Simulation summary

## Cu6 N2 Pd1 Ru1 in P4/mmm, #123
DFT (LDA) results
net spin moment: 0.1 μ_B/atom

## CrSb2 (chromium diantimonide) in Fdd2, #43, under biaxial strain of -3% in the (010) plane
DFT-r2SCAN results
net spin moment: 0.0 μ_B/atom
observed: unstrained CrSb2 (I4/mcm): saturation moment per atom 0.4 μB (saturation moment)

## Fe2 Mn2 Ni3 Pd1 in Pmmm, #47, uniaxial strain ∥ [010]: +0.75%
DFT-PBE results
net spin moment: 1.9 μ_B/atom

## Fe1 Ni2 in I4/mmm, #139, under biaxial strain of +2.4% in the (001) plane
DFT-PBEsol results
net spin moment: 1.3 μ_B/atom
observed: unstrained Fe1 Ni2 (alloy, Fm-3m): saturation moment per atom 1.444 μB (2 K, SQUID)